Ag2CdSiSSe3 (Cm), (010) surface, 12.2 Å film
functional: MS0
remark: doubtful: it includes the strain energy of another functional's geometry
specific surface energy: 0.3 J m-2

CsGaP (Immm)
functional: PET-OMAD-S (machine-learned potential)
remark: without LO-TO splitting
highest-frequency Γ mode without LO–TO splitting: 350 cm⁻¹

MoTa4 (R-3m), (0001)-oriented surface, film 9.4 angstroms in thickness
functional: PBEsol+DMFT
largest long-lived d-shell local moment in the paramagnetic state: 0.015 Bohr magnetons
largest instantaneous d-shell magnetic moment: 1.758 Bohr magnetons
mass enhancement m*/m: 1.013

AuAlS2 (Ibam), Hg substituting for Al, 1 in 8
functional: r2SCAN+D3(BJ)
ΔE_sub: 3.4 eV

InPt8Ca3 (R3m)
functional: r²SCAN
density of states N(E) averaged over approximately EF ± 0.4 eV: 0.441 states/eV per atom

CsK2Au3C6 (C2/m)
functional: r²SCAN
D_calc: 4.676 g/cm3
mean NN distance: 1.891 Å
lattice constant a: 11.99 Å
cell length b: 6.368 Å
c: 8.233 Å
cell angle beta (conventional cell): 98.91 degrees

Mo3S2SeTe3 (Cm), In_Mo (next to 1 S, 2 Se and 3 Te), 1-in-15 replacement
functional: r2SCAN+rVV10
lattice constant a: 13.62 Å
cell length b: 3.417 Å
c: 10.84 Å
average distance from the dopant site to its 6 nearest neighbors: 2.780 Å
relative change in mean atomic volume: 2.203 %

Zn4CdS2Te3 (Cm), (010)-oriented surface, film 6.2 angstroms in thickness
functional: HSE06
calculated E_gap: 2.8 eV

Ga2Ag7Au2 (C2/m), (110)-oriented surface, film 13.9 angstroms in thickness
functional: LDA
remark: doubtful: it includes the strain energy of another functional's geometry
specific surface energy: 1.2 J m-2

YInO3 (P63cm), Pd substituting for In, 1 in 6
functional: SCAN0
calculated width of the largest electronic gap close to EF: 3.438 eV
calculated HOMO-LUMO gap: 3.438 eV
cell spin magnetic moment: 1 Bohr magnetons
largest local spin magnetic moment μ_spin: 0.732 Bohr magnetons
measured: undoped YInO3 (P63cm): band gap = 3.8 eV (powder, diffuse reflectance edge)

Al3InBAs5 (R3m)
functional: GGA-PBEsol
B0: 73 GPa

Mg2HgSeSTe (Cm)
functional: GGA-PBEsol
formation energy from the elements: -0.8 eV/atom

Ga4P3Sb (Cm), (010)-oriented surface, film 7.9 angstroms in thickness
functional: vdW-DF3-opt1
ionization energy: 5.3 eV

Sc3InS6 (R3), As substituting for S (site 2 of 2), 1 in 24
functional: HSE06
ΔE_sub: 2.6 eV

SnAlS2 (R-3m)
functional: mTASK
density of states N(E) averaged over approximately EF ± 0.4 eV: 0.145 states/eV per atom

CdTlSb (Pnma), (010)-oriented surface, film 7.4 angstroms in thickness
functional: HSE06
calculated E_gap: 0.5 eV